Calculated properties

When BaTi3O6 (space group P4/mmm, No. 123) is calculated with GGA-PBEsol (remark: doubtful), the largest spin moment on one atom is 1.372 μB.
We ran HSE06@PBE on CsRbPtCl6 (space group F-43m, No. 216) and found that its calculated band gap is 3.34 eV.
We ran GGA-PBE on Fe2PtNi (space group P2/m) (+1.5% biaxial strain in the (001) plane, other dimensions held) (remark: doubtful) and found that its energy relative to the unstrained cell is 7.699 meV/atom.
We ran MACE-MPA-0 (machine-learned potential) on InGa3P3As (space group Cm, No. 8) and found that its volume is 22.9 Å³/atom.
We ran SevenNet-l3i5 (machine-learned potential) on rutile-type CoF2 (remark: without LO-TO splitting) and found that its top optical phonon is 441 cm-1.
When tausonite (SrTiO3) is calculated with PBE+rVV10L, the volume is 12.1 Å³/atom. Experiment gives SrTiO3 (Pm-3m) a volume of 11.91 Å³/atom (diffraction).
We ran GGA-PBEsol on TiIrO4 (space group Cmmm, No. 65) (+2% uniaxial deformation along [001], cell otherwise fixed) and found that its lowest optical phonon at the zone centre (negative if imaginary) is -135.6 cm⁻¹.
We ran r²SCAN on Sr2ZrTiO6 (space group Pmm2, No. 25) (under an applied pressure of 2 GPa) (remark: doubtful) and found that its hole mass (harmonic mean over directions) is 1.347 m_e.
When orthorhombic PdSe2 is calculated with r²SCAN, the density of states within about 0.4 eV of the Fermi level is 0.575 states/eV per atom.
We ran DFT-LDA on HfTiSO (space group P3m1) and found that its volume is 12.7 Å³/atom.
We ran r²SCAN on RuCo2PdSi8 (space group Pmmm) (at 12 GPa) and found that its volume is 13.0 Å³/atom.
We ran r²SCAN on NiAs-type PtSn (-3% [11-20] uniaxial strain) and found that its density of states within about 0.2 eV of the Fermi level is 0.348 states/eV per atom, its mean Fermi velocity is 10.23 10⁵ m/s, its energy relative to the unstrained cell is 4.935 meV/atom and its uniaxial stress, positive in tension is -2.565 GPa.
When LaLuO3 (space group P3m1) is calculated with SCAN (remark: doubtful: it includes the strain energy of another functional's geometry), the energy of formation is -3.75 eV/atom.
When AlMoCo6 (space group P-6m2, No. 187) (under biaxial strain of +1.6% in the (11-20) plane, other dimensions fixed) is calculated with GGA-PBE, the calculated band gap is 0.00 eV.
When CaC2-type BaO2 is calculated with GGA-PBE, the density is 5.442 g/cm³, the mean distance to the nearest neighbour is 1.907 Å, the lattice constant a is 3.853 Å and the mean distance from the Ba site to its 10 nearest neighbours is 2.807 Å. Experiment gives it a density of 5.43 g/cm³ (tetragonal) and a = 3.79 Å (C11).
When GeSi3 (space group P3m1, No. 156) (+3% isotropic strain within the (0001) plane) is calculated with HSE06@PBE, the calculated band gap is 0.64 eV.
When GeSe (space group P63mc) is calculated with GGA-PBE, the volume is 29.4 Å³/atom. Measurements on GeSe (Pnma) find a volume of 22.57 Å³/atom (diffraction).
We ran SevenNet-l3i5 (machine-learned potential) on SnCSi6 (space group P-42m, No. 111) and found that its lowest optical phonon at the zone centre (negative if imaginary) is 90.39 cm⁻¹.
When Ba2NbSnO6 (space group P4/mmm, No. 123) (under an applied pressure of 12 GPa) is calculated with rev-vdW-DF2, the volume is 13.7 Å³/atom.
We ran GGA-PBE on Pt2GeSi (space group Pmc21, No. 26) (-1.5% [010] uniaxial strain) and found that its longest distance from Ge to its first shell of neighbours is 3.001 Å and its mean transverse strain is 0.531 %.
When a 2D form of BiVBr6 (uniaxial Δa/a0 = +3% at fixed transverse dimensions, with a the shortest lattice vector) is calculated with HSE, the ionization energy is 7.50 eV.
We ran GGA-PBE on KNaH2Te2 (space group Pm, No. 6) (+2.4% [010] uniaxial strain) and found that its longest distance from Na to its first shell of neighbours is 4.039 Å and its mean transverse strain is -0.504 %.
We ran r²SCAN on Hf2Ti2AlN3 (space group P63/mmc) (+2% biaxial strain in the (0001) plane, other dimensions held) (remark: doubtful) and found that its energy relative to the unstrained cell is 14.13 meV/atom.
We ran PBE+D3(BJ) on Ba3CdF8 (space group Pm-3m, No. 221) and found that its hole mass (harmonic mean over directions) is 3.264 m_e.